First-principles data

Task: estimate the PBEsol result for GeTaCSn (P3m1).
Answer: density ρ 8.668 g/cm^3, average nearest-neighbour interatomic distance 2.316 Å, lattice constant a 3.273 Å, c-axis length 15.87 Å and Ta-site bond distance averaged over the first neighbor shell 2.057 Å

Q: What does r2SCAN give for LuAlP2 (#156) (on the lattice of ScAlP2)?
A: The theoretical minimum direct band gap is 2.094 eV.

Q: What does LDA give for ordered AlSe0.5S0.5 (#187)?
A: The incompressibility is 34 GPa.

Task: estimate the PBE result for α-lithium aluminium oxide (at 12 GPa).
Answer: lattice constant a 2.771 Å, c-axis length 13.83 Å, density ρ 3.571 g/cm^3, average nearest-neighbour interatomic distance 1.937 Å, minimum first-shell distance around Al 1.899 Å and maximum first-shell Al–neighbour separation r_max 1.899 Å
When LiAlO2 (α, R-3m) at ambient pressure is measured, a = 2.8, c = 14.216 Å and the density is 3.4 g/cm³ (theoretical density).

Task: estimate the PBEsol result for monoclinic Nb6C5 (C2/m) (-2.4% uniaxial strain along [100]).
Answer: N(E) within ~0.4 eV of EF 0.349 states/eV per atom

Task: estimate the PBEsol result for CuGa5Se8 (#111) (-1.2% uniaxial strain along [110]).
Answer: lattice constant a 5.411 Å, c-axis length 11.13 Å, density ρ 5.321 g/cm^3, average nearest-neighbour interatomic distance 2.412 Å, minimum first-shell distance around Se 2.393 Å and maximum first-shell Se–neighbour separation r_max 2.486 Å

Q: What does rigid-ion Morse (force field) give for alpha-quartz silicon(IV) oxide?
A: The cell volume per atom is 12.7 Å³/atom.
When it is measured, the volume is 12.56 Å³/atom (diffraction).

Task: estimate the rigid-ion Morse (force field) result for SnGeO4 (Cmmm) (+2% biaxial strain in the (001) plane).
Answer: strain energy 12.01 meV atom⁻¹ and half-trace of the in-plane stress tensor (compression negative) 8.737 GPa